Calculated properties

Task: estimate the DFT (PBEsol) result for CsCl-type ZnAg.
Answer: volume 15.1 Å³ per atom
When ZnAg (Pm-3m) is measured, the volume is 15.72 Å³/atom (diffraction).

Q: What does DFT (PBEsol) give for GaIn$_{2}$SbAs$_{2}$ (Imm2)?
A: The volume is 28.3 Å³ per atom.

Task: estimate the SevenNet-l3i5 (machine-learned potential) result for ordered Cd$_{1.5}$Mg$_{0.5}$SnO$_{4}$ (Pm) (-2% biaxial strain in the (100) plane).
Answer: volume 12.5 Å³ per atom

Q: What does EAM (force field) give for Ni$_{2}$PdCo (Pmm2) (-1.2% biaxial strain in the (010) plane)?
A: The volume is 12.0 Å³ per atom.

Q: What does CHGNet 0.3.0 (machine-learned potential) give for spinel cadmium chromium selenide?
A: The volume is 22.9 Å³ per atom.
Experimentally, it has a volume of 22.12 Å³/atom (diffraction).

Task: estimate the PW91 result for GeSi5N8 (I-4).
Answer: volume 10.2 Å³ per atom

Task: estimate the DFT (PBEsol) result for ordered Si$_{0.25}$Ge$_{0.75}$ (P6$_{3}$mc).
Answer: volume 21.9 Å³ per atom

Task: estimate the PBE+D3(BJ) result for NbMo2S3Se3 (P3m1) (+1.5% biaxial strain in the (0001) plane).
Answer: volume 19.1 Å³ per atom

Q: What does DFT (PBE) give for PbSnO3 (R3c)?
A: The volume is 14.6 Å³ per atom.
In experiments on PbSnO3 (Fd-3m), the volume is 15.39 Å³/atom (diffraction).

Q: What does PET-OMAD-S+D3(BJ) (machine-learned potential) give for ordered In$_{0.75}$Ga$_{0.25}$S (P3m1)?
A: The volume is 23.4 Å³ per atom.

Q: What does PET-OMAD-S (machine-learned potential) give for TaAl (P4/mmm)?
A: The volume is 16.3 Å³ per atom.

Q: What does PET-OMat-S (machine-learned potential) give for Pb3ZrTi2O9 (Pmm2) (-0.8% biaxial strain in the (001) plane)?
A: The volume is 14.4 Å³ per atom.

Q: What does GFN1-xTB (tight binding) give for WMo3S8 (Pmm2) (+0.8% biaxial strain in the (001) plane) (remark: doubtful: it relaxed to a cell whose proportions differ from the given one's by over 8%)?
A: The volume is 17.8 Å³ per atom.

Q: What does MACE-MPA-0 (machine-learned potential) give for NiMnF$_{4}$ (Cmmm) (+2.25% biaxial strain in the (100) plane)?
A: The volume is 13.2 Å³ per atom.

Q: What does PET-OMAD-S+D3(BJ) (machine-learned potential) give for Sn2S3Se (P3m1) (+1.5% biaxial strain in the (0001) plane)?
A: The volume is 22.1 Å³ per atom.

Q: What does GFN1-xTB (tight binding) give for ordered Ga$_{0.8}$Al$_{0.2}$P$_{0.8}$As$_{0.2}$ (Imm2) (-1.6% biaxial strain in the (001) plane)?
A: The volume is 22.1 Å³ per atom.

Q: What does AM05 give for ordered GeHf$_{0.5}$Ti$_{0.5}$O$_{3}$ (Fm-3m)?
A: The volume is 12.3 Å³ per atom.

Task: estimate the PET-OMAD-S+D3(BJ) (machine-learned potential) result for PbCsCl$_{2}$Br perovskite (P4/mmm) (-2.4% biaxial strain in the (100) plane).
Answer: volume 34.2 Å³ per atom

Task: estimate the MACE-MPA-0 (machine-learned potential) result for CuHg3 (Pm-3m).
Answer: volume 20.7 Å³ per atom

Task: estimate the DFT (PBE) result for NbRuO$_{4}$ (Cmmm) (-1.2% biaxial strain in the (001) plane).
Answer: volume 11.4 Å³ per atom

Task: estimate the Vashishta (force field) result for 10H-silicon carbide (P3m1) (-1% uniaxial strain along [0001]).
Answer: volume 10.3 Å³ per atom
When unstrained SiC (P3m1) is measured, the volume is 10.34 Å³/atom (diffraction).

Task: estimate the DFT (PBE) result for Y$_{4}$SbO$_{4}$Cl (C2/m).
Answer: volume 19.1 Å³ per atom

Task: estimate the r2SCAN meta-GGA result for NbTa$_{2}$PS$_{10}$ (Pmm2) (at 0.5 GPa) (remark: doubtful: the cell's symmetry or starting geometry may have kept it from a lower structure).
Answer: volume 22.5 Å³ per atom

Task: estimate the MACE-MPA-0 (machine-learned potential) result for AlCsSTe (Pmm2).
Answer: volume 36.7 Å³ per atom